First-principles data

Co2Al2GaSi (space group Imma, No. 74) | r²SCAN | lowest ω_opt(Γ) (< 0 if imaginary): 133.3 1/cm
MgYScPt2 (space group I-4m2), +0.5% biaxial strain in the (001) plane | r²SCAN | lattice constant a: 4.147 Å | lattice constant c: 12.13 Å | density: 8.729 g cm⁻³ | mean NN distance: 2.778 Å | minimum distance from Y to its nearest neighbors: 3.217 Å | longest center-to-vertex distance in the Y coordination polyhedron: 3.217 Å
CaAgSn3 (space group I4mm), on the lattice of BaAgSn3 | GGA-PBEsol | lowest ω_opt(Γ) (< 0 if imaginary): 16.09 1/cm
SrSn2SbAs (space group C2/m, No. 12) | PET-OMAD-S (machine-learned potential) | G_VRH: 27.71 GPa | VRH-averaged elastic modulus E: 67.34 GPa | frequency of the highest optical mode at Γ in the computed cell: 168.1 1/cm | mixing energy relative to SrSn2Sb2 and SrSn2As2 in the R-3m structure: 14.68 meV/atom | VRH Poisson's ratio: 0.215 | aggregate compressional wave velocity VP: 3.596 km/s
La3Zn2Ga (space group P4/mmm), -0.75% biaxial strain in the (100) plane | GGA-PBEsol | density of states within about 0.2 eV of the Fermi energy: 1.036 states/eV per atom | ΔE vs. the undeformed cell: 0.467 meV/atom | average in-plane stress (σxx + σyy)/2 (tensile > 0): -0.444 GPa
Sc3Ag2Zn (space group P4/mmm, No. 123), in the Sc3Cu2Zn lattice | GGA-PBEsol | density of states within about 0.2 eV of the Fermi energy: 0.817 states/eV per atom
SrSbNO2 (space group Ima2, No. 46) | LDA (remark: without LO-TO splitting) | highest-frequency Γ mode without LO–TO splitting: 823 1/cm
Cd6Se5Te (space group P3m1, No. 156) | PET-MAD-S 1.6 (machine-learned potential) | mean κ_lat (T = 300 K): 3.946 W/mK | κph(300 K) perpendicular to the c axis: 3.876 W/mK | lattice contribution to the c-axis thermal conductivity at room temperature: 4.084 W/mK | average lattice thermal conductivity of the isotopically pure crystal at room temperature: 4.020 W/mK
InAu2AsS4 (space group P1, No. 1) | PET-OMat-S+D3(BJ) (machine-learned potential) | G_VRH: 8.94 GPa | VRH-averaged elastic modulus E: 23.47 GPa | VRH Poisson's ratio: 0.313 | aggregate compressional wave velocity VP: 2.297 km/s | transverse acoustic velocity vT in polycrystalline form: 1.198 km/s | elastic Debye temperature θD: 138.9 K
Be2SnSiP4 (space group I-4, No. 82) | M06-SX | calculated band gap: 1.77 eV
YCuAu4 (space group R3m, No. 160) | GGA-PBEsol | resistivity ρ at 300 K: 49.9 μΩ-cm
HfMo2PtS8 (space group C2/m, No. 12) | MVS | calculated band gap: 0.00 eV
aluminium nitride (space group P42/mnm, No. 136), [110] axis strained uniaxially by -1.5% | HSE06 | calculated direct band gap: 5.296 eV; vs experimental value: AlN (F-43m): smallest direct gap = 5.93 eV (film, spectroscopic ellipsometry)
In2Ga2AlAs2Sb3 (space group Cm, No. 8) | B3LYP | mixing energy relative to Ga4AlAs2Sb3 and In4AlAs2Sb3 in the Cm structure: 5.163 meV/atom
Ca3NbO4 (space group P2/c), on the lattice of Ca3VO4 | HISS (remark: doubtful: a missing or small moment may come from starting with too little spin, or none) | calculated band gap: 0.00 eV
Au2Sn (space group I4/mmm) | GGA-PBEsol (remark: without LO-TO splitting) | highest-frequency Γ mode without LO–TO splitting: 136 1/cm
BaPd (space group P63/mmc, No. 194) | r²SCAN+rVV10 | enthalpy of formation: -0.57 eV per atom
ZrV3B8 (space group P6/mmm) | LDA+SOC | density of states within about 0.4 eV of the Fermi energy: 0.361 states/eV per atom
LaAl4AgS8 (space group R3m) | r²SCAN | density: 3.528 g cm⁻³ | mean NN distance: 2.426 Å | lattice constant a: 7.026 Å | lattice constant c: 20.19 Å | mean first-shell distance at the Al site: 2.425 Å
Pb3GeO8 (space group R-3, No. 148) | PET-OMat-S (machine-learned potential) | atomic volume: 12.3 Å³ per atom
beta-molybdenum monoboride (space group Cmcm, No. 63), (010) plane strained biaxially by -0.5% | r²SCAN | lattice constant a: 3.130 Å | unit-cell parameter b: 8.531 Å | lattice constant c: 3.067 Å | density: 8.659 g cm⁻³ | mean NN distance: 2.074 Å | minimum distance from B to its nearest neighbors: 1.839 Å; vs experimental value: MoB (Cmcm): a = 3.142, b = 8.496, c = 3.072 Å (on the paper's own axes); unstrained MoB (β, Cmcm): density = 8.4 g/cm³
Ti2Nb2SeS (space group Imma, No. 74) | SevenNet-l3i5 (machine-learned potential) (remark: doubtful: it includes the strain energy of another functional's geometry) | enthalpy of formation: -0.75 eV per atom
ordered ScTe0.5Se0.5 (space group P63/mmc, No. 194) | PET-OMat-S (machine-learned potential) | atomic volume: 22.8 Å³ per atom
Li7TaO6 (space group R3), +2.4% uniaxial strain along [0001] | GGA-PBEsol | ΔE vs. the undeformed cell: 2.324 meV/atom | uniaxial normal stress (compression negative): 3.373 GPa